Ni₅Sb₄O₁₅ in P3̄ was studied in r2SCAN (remark: the magnetic order is undecided), where its site magnetic moment (max.) equals 1.66 Bohr magnetons, its magnetization equals 0.00 T, its magnitude of the spin polarisation of the Fermi-level density of states equals 0.00 % and its min(E_non-FM) − E_FM equals -6 meV per magnetic atom. tantalum monoboride in Pnma was studied in r2SCAN, where its bulk modulus equals 301 GPa. When TaB (Cmcm) is measured, the bulk modulus is 302 GPa (compression measurement). LiMgVO₄ in R3̄ was studied in r²SCAN+U, where its ΔH_f equals -2.6 eV/atom. Within r2SCAN, Ir₂Cu₃ in P4/nmm is found to have a net magnetization of 0.0 μB/atom. Within r²SCAN+U, ZnMnO₂ in R3̄m is found to have a site magnetic moment (max.) of 4.24 Bohr magnetons, a magnetization of 0.00 T and a min(E_non-FM) − E_FM of -36 meV per magnetic atom. lead tungstate in P2₁/m was studied in HSE06, where its calculated smallest direct band-gap energy E_g,dir equals 5.12 eV, its calculated SOC-corrected band gap equals 4.65 eV, its density equals 5.80 g/cm^3 and its decomposition energy ΔE_d (compound minus competing phases) equals 30 meV per atom. Measurements on PbWO4 (I41/a) find an optical gap of 3.8 eV (Urbach fit of room-temperature absorption edge) and a density of 8.2 g/cm³ (single crystal). Within r2SCAN, RbSc₄As₂Te₃ in P6̄m2 is found to have a calculated VBM–CBM gap of 0.0 eV. Ti₃C₂Sb₂ in R3̄m was studied in r2SCAN, where its volume per atom equals 16 Å3/atom. Within r2SCAN, Pd₁₂ZnSb₃ in P4/mmm is found to have a volume per atom of 16 Å3/atom. Cu₄NiPt₄IrTe₁₁I₄ in C2/m was studied in r²SCAN+rVV10, where its bulk modulus equals 38 GPa. Within r²SCAN+U, elpasolite Cs₂KCrF₆ (remark: the magnetic order is undecided) is found to have a site magnetic moment (max.) of 2.42 Bohr magnetons, a magnetization of 0.19 T and a min(E_non-FM) − E_FM of 0.0 meV per magnetic atom. yttrium tungstate in P2₁3 was studied in r2SCAN, where its bulk modulus equals 34 GPa. Within r2SCAN, Fe₁₁B₃ in Fm3̄m is found to have a net magnetization of 1.9 μB/atom. Within r²SCAN+rVV10, chalcopyrite copper aluminum diselenide is found to have a bulk modulus of 75 GPa. Experimentally, it has a bulk modulus of 84 GPa (chalcopyrite). TlBa₂InO₅ in Ima2 was studied in HSE06, where its calculated VBM–CBM gap equals 1.4 eV. a (110)-oriented tetraarsenic tetrasulfide surface in C2/c was studied in r²SCAN+rVV10, where its specific surface energy equals 0.2 J/m².